First-principles data

At the r²SCAN level, silver on the platinum site (Ag<sub>Pt</sub>) (next to 2 Fe, 7 Pd and 3 Pt) in monoclinic Fe<sub>2</sub>Pt<sub>5</sub>Pd<sub>5</sub> (No. 12) (1 of 15 replaced) shows a cell parameter a of 11.66 Å, a lattice constant b of 3.874 Å, a unit-cell parameter c of 8.753 Å, a mean dopant–neighbour distance over the 12 closest atoms of 2.784 Å and a relative change in volume per atom of 0.320 %.
At the r²SCAN level, cadmium on the tin site (Cd<sub>Sn</sub>) in tetragonal NiCuSn<sub>4</sub> (No. 123) (1 of 16 replaced) shows a cell parameter a of 4.453 Å, a unit-cell parameter c of 6.321 Å, a mean dopant–neighbour distance over the 10 closest atoms of 2.966 Å and a relative change in volume per atom of -0.799 %.
At the r²SCAN level, tetragonal NbVIr<sub>2</sub> (No. 123) shows a cell parameter a of 2.802 Å, a unit-cell parameter c of 3.776 Å, a D<sub>calc</sub> of 14.80 g/cc, a mean NN distance of 2.737 Å, an average distance from Nb to its 12 nearest neighbors of 2.758 Å and an average distance from V to its 12 nearest neighbors of 2.758 Å.
At the r²SCAN level, phosphorus on the boron site (P<sub>B</sub>) in hexagonal Pd<sub>7</sub>B<sub>3</sub> (No. 186) (1 of 12 replaced) shows a cell parameter a of 7.704 Å, a unit-cell parameter c of 4.901 Å, a mean dopant–neighbour distance over the 6 closest atoms of 2.319 Å and a relative change in volume per atom of 1.690 %.
At the HSE level, Fe substituting for Al (site 2 of 2) in In3AlAs4 (Cm) (1 in 6) shows a cell parameter a of 7.354 Å, a lattice constant b of 4.246 Å, a unit-cell parameter c of 27.79 Å, a mean dopant–neighbour distance over the 4 closest atoms of 2.521 Å and a relative change in volume per atom of -0.020 %.
At the r²SCAN level, tetragonal MnPt<sub>7</sub>Ge<sub>2</sub> (No. 139) shows a cell parameter a of 3.980 Å, a unit-cell parameter c of 20.17 Å, a D<sub>calc</sub> of 16.28 g/cc, a mean NN distance of 2.567 Å and a shortest interatomic distance of 2.505 Å.
According to r²SCAN, indium on the iron site (In<sub>Fe</sub>) in B2 FeSi (1 of 16 replaced) has a cell parameter a of 2.771 Å, a mean dopant–neighbour distance over the 8 closest atoms of 2.559 Å and a relative change in volume per atom of 4.927 %.
At the r²SCAN level, orthorhombic TaWMoP<sub>3</sub> (No. 25) shows a cell parameter a of 3.220 Å, a lattice constant b of 3.260 Å and a unit-cell parameter c of 17.00 Å.
At the HSE level, carbon on the nitrogen site (C<sub>N</sub>) (site 5 of 8) in triclinic ZnN<sub>6</sub> (No. 1) (1 of 24 replaced) shows a cell parameter a of 5.793 Å, a lattice constant b of 6.264 Å, a unit-cell parameter c of 7.347 Å, a d<sub>avg</sub> (doped site to nearest atom) of 1.186 Å and a relative change in volume per atom of 1.631 %.
According to r²SCAN, iodine on the sulfur site (I<sub>S</sub>) in monoclinic ordered Mg<sub>0.5</sub>Zn<sub>0.5</sub>S<sub>0.25</sub>Te<sub>0.75</sub> (No. 6) (1 of 4 replaced) has a cell parameter a of 7.060 Å, a lattice constant b of 4.366 Å, a unit-cell parameter c of 7.639 Å, a mean dopant–neighbour distance over the 4 closest atoms of 2.957 Å and a relative change in volume per atom of 3.538 %.
At the r²SCAN level, Cr substituting for Pt in A15 Nb3Pt (Pm-3n) (1 in 8) shows a cell parameter a of 5.164 Å, a mean dopant–neighbour distance over the 12 closest atoms of 2.840 Å and a relative change in volume per atom of -0.405 %.
At the r²SCAN level, orthorhombic Si<sub>6</sub>C<sub>5</sub>Ge (No. 21) shows a cell parameter a of 4.563 Å, a lattice constant b of 13.60 Å and a unit-cell parameter c of 4.561 Å.
According to r²SCAN, nickel on the copper site (Ni<sub>Cu</sub>) (site 3 of 4) in triclinic Cu<sub>8</sub>GaAl<sub>2</sub> (No. 2) (1 of 24 replaced) has a cell parameter a of 3.679 Å, a lattice constant b of 5.865 Å, a unit-cell parameter c of 6.743 Å, a mean dopant–neighbour distance over the 12 closest atoms of 2.569 Å and a relative change in volume per atom of -0.437 %.
According to r²SCAN, titanium on the hafnium site (Ti<sub>Hf</sub>) (6-fold site) in cubic Hf<sub>2</sub>Ir (No. 227) (1 of 16 replaced) has a cell parameter a of 12.29 Å, a mean dopant–neighbour distance over the 6 closest atoms of 2.687 Å and a relative change in volume per atom of -1.505 %.
According to r²SCAN, C substituting for Si in Ge5Si (P2/m) (1 in 8) has a cell parameter a of 6.838 Å, a lattice constant b of 3.950 Å, a unit-cell parameter c of 9.685 Å, a mean dopant–neighbour distance over the 4 closest atoms of 2.100 Å and a relative change in volume per atom of -2.157 %.
At the r²SCAN level, Pd substituting for Pt in RuPt (C2/m) (1 in 18) shows a cell parameter a of 4.708 Å, a lattice constant b of 2.720 Å, a unit-cell parameter c of 9.148 Å, a mean dopant–neighbour distance over the 12 closest atoms of 2.771 Å and a relative change in volume per atom of -0.107 %.
According to r²SCAN, Ba2LaO6Ru (No. 2) (remark: not the ground state) has a cell parameter a of 6.024 Å, a lattice constant b of 6.026 Å and a unit-cell parameter c of 6.060 Å.
At the r²SCAN level, cobalt on the nickel site (Co<sub>Ni</sub>) in hexagonal YNiP (No. 194) (1 of 12 replaced) shows a cell parameter a of 3.867 Å, a unit-cell parameter c of 15.61 Å, a mean dopant–neighbour distance over the 3 closest atoms of 2.219 Å and a relative change in volume per atom of -0.040 %.
At the r²SCAN level, Fr2WOCl5 (I4mm) shows a cell parameter a of 7.246 Å, a unit-cell parameter c of 10.78 Å, a D<sub>calc</sub> of 4.830 g/cc, a mean NN distance of 2.537 Å and a shortest interatomic distance of 1.703 Å.
According to r²SCAN, Cd substituting for Ga in Sc3RuGa2Al3 (P31m) (1 in 6) has a cell parameter a of 6.674 Å, a unit-cell parameter c of 4.159 Å, a mean dopant–neighbour distance over the 9 closest atoms of 2.862 Å and a relative change in volume per atom of 1.447 %.
According to HSE, cesium on the rubidium site (Cs<sub>Rb</sub>) (7-fold site) in monoclinic Rb<sub>2</sub>LiAsO<sub>4</sub> (No. 4) (1 of 8 replaced) has a cell parameter a of 5.842 Å, a lattice constant b of 7.962 Å, a unit-cell parameter c of 6.642 Å, a mean dopant–neighbour distance over the 7 closest atoms of 3.097 Å and a relative change in volume per atom of 1.636 %.
According to r²SCAN, Au substituting for Mg in MgCN2 (P63/mmc) (1 in 18) has a cell parameter a of 3.274 Å, a unit-cell parameter c of 9.440 Å, a mean dopant–neighbour distance over the 6 closest atoms of 2.367 Å and a relative change in volume per atom of 1.209 %.
According to HSE, In7P6As (Cm) has a cell parameter a of 18.27 Å, a lattice constant b of 4.195 Å, a unit-cell parameter c of 10.27 Å and a β (conventional cell) of 112.0 °.
At the r²SCAN level, trigonal ordered BeCd<sub>0.25</sub>Zn<sub>0.75</sub>Te<sub>2</sub> (No. 156) shows a cell parameter a of 4.179 Å and a unit-cell parameter c of 27.86 Å.
At the r²SCAN level, AgInSe2 (P3m1) shows a cell parameter a of 4.317 Å and a unit-cell parameter c of 7.034 Å.
According to r²SCAN, triclinic ordered HfTa<sub>1.5</sub>Nb<sub>0.5</sub>C<sub>3</sub> (No. 2) has a cell parameter a of 3.196 Å, a lattice constant b of 5.543 Å and a unit-cell parameter c of 8.438 Å.
At the r²SCAN level, YbPd (Pm-3m) shows a cell parameter a of 3.464 Å. Experimentally, it has a = 3.446 Å (polycrystal, 295 K).
At the HSE level, orthorhombic HfTi<sub>2</sub>SiO<sub>8</sub> (No. 44) shows a cell parameter a of 6.400 Å, a lattice constant b of 6.457 Å, a unit-cell parameter c of 5.923 Å, a D<sub>calc</sub> of 5.838 g/cc, a mean NN distance of 1.860 Å and a shortest interatomic distance of 1.770 Å.
According to HSE, iridium on the strontium site (Ir<sub>Sr</sub>) (4-fold site) in orthorhombic SrHfO<sub>3</sub> (No. 63) (1 of 8 replaced) has a cell parameter a of 8.105 Å, a lattice constant b of 8.143 Å, a unit-cell parameter c of 8.165 Å, a mean dopant–neighbour distance over the 4 closest atoms of 2.268 Å and a relative change in volume per atom of -1.524 %.
According to r²SCAN, tin on the aluminum site (Sn<sub>Al</sub>) (site 4 of 4) in trigonal WMoPtAl<sub>9</sub> (No. 149) (1 of 27 replaced) has a cell parameter a of 4.956 Å, a unit-cell parameter c of 8.651 Å, a mean dopant–neighbour distance over the 12 closest atoms of 2.828 Å and a relative change in volume per atom of 1.710 %.
According to r²SCAN, zinc on the aluminum site (Zn<sub>Al</sub>) in trigonal ordered In<sub>0.5</sub>Al<sub>0.5</sub>B<sub>2</sub>N<sub>3</sub> (No. 156) (1 of 4 replaced) has a cell parameter a of 2.786 Å, a unit-cell parameter c of 14.32 Å, a mean dopant–neighbour distance over the 4 closest atoms of 1.894 Å and a relative change in volume per atom of -0.325 %.
At the r²SCAN level, Sr substituting for K in RbKZnGe (Amm2) (1 in 8) shows a cell parameter a of 6.032 Å, a lattice constant b of 10.69 Å, a unit-cell parameter c of 8.040 Å, a mean dopant–neighbour distance over the 15 closest atoms of 3.872 Å and a relative change in volume per atom of -1.806 %.